Calculated properties

TiSe2, sheet
functional: DFT-HSE06
remark: doubtful: this k-mesh is coarse for a metal
work function: 5.12 eV

La2FeAlO6 (space group Fm-3m)
functional: SCAN
remark: doubtful: it includes the strain energy of another functional's geometry
formation energy: -3.21 eV per atom

CrFeN2 (space group P-4m2)
functional: PET-OMat-S (machine-learned potential)
shear modulus (Hill average): 44.29 GPa
Young's modulus (Hill average): 123.7 GPa
elastic constant C11: 269.7 GPa
elastic constant C12: 159.5 GPa
elastic constant C13: 174.4 GPa
elastic constant C33: 230.5 GPa

AgAl₂Co (space group P4/mmm, no. 123), under biaxial strain of -2.4% in the (001) plane
functional: DFT-r2SCAN
net magnetic moment: 0.14 μB per atom

CdMg₃O₆Zn₂ (space group Cm, no. 8), under biaxial strain of -1% in the (001) plane
functional: DFT-PBEsol
calculated band gap: 1.38 eV

HfVO4 (space group Cmmm), at 8 GPa
functional: DFT-PBE
calculated band gap: 0.00 eV

FeLi₂O₃ (space group Cmc2₁, no. 36), under biaxial strain of +1% in the (100) plane
functional: PET-OMat-S (machine-learned potential)
energy relative to the unstrained cell: 1.007 meV/atom
mean in-plane stress, positive in tension: 1.403 GPa

K2GeAs2 (space group Ibam), +3% biaxial strain in the (001) plane
functional: WC
hole mass (harmonic mean over directions): 1.031 m_e

MgCd2O3 (space group P-3m1), +1% biaxial strain in the (0001) plane
functional: revPBE
calculated smallest direct gap: 0.626 eV

W (space group Im-3m)
functional: DFT-PBE
volume: 16.2 Å³ per atom
expt.: volume 15.85 Å³/atom (diffraction)

Ti3Si3N8 (space group P-6)
functional: PET-OMat-S+D3(BJ) (machine-learned potential)
remark: without LO-TO splitting
highest zone-center phonon frequency: 955 cm⁻¹

Bi₂CuSn (space group C2/m, no. 12), under 0.5 GPa pressure
functional: PET-OMat-S (machine-learned potential)
remark: doubtful: it relaxed to a cell whose proportions differ from the given one's by over 8%
volume: 26.4 Å³ per atom

C₂S₄Zn (space group P2₁/c, no. 14)
functional: rev-vdW-DF2
formation energy: 0.00 eV per atom

CaO₆PbTi₂ (space group P4/mmm, no. 123)
functional: DFT-r2SCAN
volume: 11.9 Å³ per atom

Cu2FeSnS4 (space group I-42m)
functional: DFT-PBE
lattice constant a: 5.474 Å
lattice constant c: 10.73 Å
density: 4.441 g/cm³
mean distance to the nearest neighbour: 2.326 Å
expt.: a = 5.47, c = 10.75 Å (tI16 sphalerite superstructure), density 4.4 g/cm³ (stannite, mineral specific gravity)

zirconium titanate (space group Pnc2, no. 30)
functional: DFT-PBEsol
calculated smallest direct gap: 3.173 eV
expt.: ZrTiO4 (alloy, Pbcn): band gap 3.65 eV (diffuse reflectance at room temperature)